ordered Hf0.5Zr0.5O2 in P-4m2, at 3 GPa by HSE06@PBE -> computed E_gap 6.32 eV
GaAlSe3 in R-3 by GGA-PBE -> calculated density 5.098 g cm⁻³, average nearest-neighbor distance ⟨dNN⟩ 2.545 Å, cell length a 6.525 Å, unit-cell edge length c 17.68 Å, mean bond length between the Se site and its 4 nearest neighbours 2.618 Å
Gd2Ti6Fe8Ge3 in R-3m by PBE+U -> cell length a 9.201 Å, unit-cell edge length c 11.86 Å
Ba2HgB2O6 in R-3m, at 8 GPa by HSE06@PBE -> computed lowest direct bandgap 3.559 eV
ordered W0.5Mo0.5SSe in Pm, -4.5% biaxial strain in the (001) plane, other dimensions held by GW (G₀W₀@PBE) (remark: doubtful) -> computed E_gap 1.07 eV [expt.: W0.5Mo0.5SSe (alloy, P63/mmc): optical gap = 1.74 eV (nanostructure, UV-Vis absorbance)]
wurtzite magnesium telluride, -3% biaxial strain in the (0001) plane by DFT-LDA -> strain energy 12.03 meV per atom, mean in-plane stress (negative in compression) -1.999 GPa
Ca3PSb in Pmm2 by GGA-PBE -> cell volume per atom 35.0 Å³/atom
RbAu (rubidium auride) in Pm-3m, -4.5% biaxial strain in the (001) plane by GGA-PBE -> cell volume per atom 34.9 Å³/atom [expt.: unstrained RbAu (Pm-3m): volume = 34.41 Å³/atom (293 K, diffraction)]